compound	space group	theory	remark	result	experimental value
β-BeI2	-	vdW-DF3-opt2	-	energy of formation -0.56 eV per atom	BeI2 (phase not stated): formation enthalpy -188.7 kJ/mol (298 K)
BiCu3O2(SeO3)2Cl	Pmmn	r2SCAN+D4	-	calculated least direct gap 1.24 eV	-
ErPt2	Fd-3m	optB86b-vdW	-	lattice constant a 7.603 Å	a = 7.575 Å (diffraction)
zinc-blende AlP	F-43m, No. 216	revPBE	without LO-TO splitting	top optical phonon 422 cm⁻¹	zone-centre TO phonon 440 cm⁻¹ (300 K)
alpha-ZrCr2	-	optB86b-vdW	-	elastic constant C33 254 GPa; elastic constant C44 56.0 GPa; elastic constant C66 56.0 GPa	-
rock-salt KF	-	r2SCAN+D3	-	calculated band gap 7.02 eV	band gap 10.9 eV
monoclinic Tl2TeI6	P2_1/c, No. 14	RPBE	it relaxed far from the starting structure	lattice constant a 8.420 Å; lattice constant b 9.801 Å; lattice constant c 15.095 Å; cell angle β 124.40 degrees	a = 7.765, b = 8.174, c = 13.756 Å (X-ray powder diffraction, on the paper's own axes)
orthorhombic BaZnF4	Cmc2_1, No. 36	HSEsol	-	energy of formation -3.31 eV per atom	-
cubic Laves phase NbCo2	-	r2SCANh	-	net moment 1.15 μB per atom	-
trigonal Cr2N	P-31m, No. 162	optB86b-vdW	-	spin moment of Cr 0.00 μB	-
triclinic AgPd(IO3)3	P-1, No. 2	rev-vdW-DF2	-	energy of formation -0.37 eV per atom	-
brucite Mg(OH)2	P-3m1, No. 164	HSE06+D3	-	calculated band gap 6.56 eV	-